- hexagonal diamond Si [P63/mmc], -3% biaxial strain in the (10-10) plane: DFT-r2SCAN (remark: without LO-TO splitting) highest zone-center phonon frequency 542 cm-1; vs lab value: unstrained Si (4-layer polytype, P63/mmc): highest zone-centre phonon = 516 cm⁻¹ (powder, Raman at room temperature)